1. orthorhombic SiSe₂ (space group Ibam): HSE calculated Eg^dir 3.05 eV, calculated energy gap including spin-orbit interaction 2.92 eV; vs measured: SiSe2 (phase not stated): band gap 2.4 eV
2. monoclinic V₃YO₆ (space group C2/m): r2SCANh cell volume per atom 12 Å^3/atom
3. anti-CdCl2-type Y₂C: r2SCAN+rVV10 incompressibility 66 GPa
4. 4H-MnSrO₃ (space group P6₃/mmc): r²SCAN calculated Eg 2.4 eV; vs measured: MnSrO3 (4H hexagonal perovskite, P63/mmc): band gap 2.5 eV (film, UV-Vis transmission)
5. tetragonal Pd₄LaBaGeSi₃ (113) surface (space group P4/mmm): r²SCAN vacuum work function 3.7 eV
6. monoclinic Zr₈Sc₇CuN₁₆ (space group Cm): r²SCAN ΔHf -2.0 eV atom⁻¹
7. BaSrCa2F8 (space group I4/mmm): HSE calculated Eg 8.6 eV
8. tetragonal Cr₂V (101) surface (space group I4/mmm): r²SCAN surface energy γ 2.6 J/m²
9. orthorhombic Sn₂Ca₅Te₈ (space group Immm): r²SCAN cell volume per atom 34 Å^3/atom
10. cubic Cr₃In₂O₁₂ (100) surface (space group Ia3̄d), nonmagnetic calculation: r²SCAN surface energy γ 0.6 J/m²
11. tetragonal BaSe₃ (100) surface (space group P4̄2₁m): HSE06, as a correction to r2SCAN+rVV10 ionization energy (HSE06) 5.99 eV, HSE06 electron affinity 4.08 eV
12. monoclinic Li₂NH₃Te (space group P2₁/c): G0W0 from r2SCAN calculated Eg^QP (G₀W₀) 4.53 eV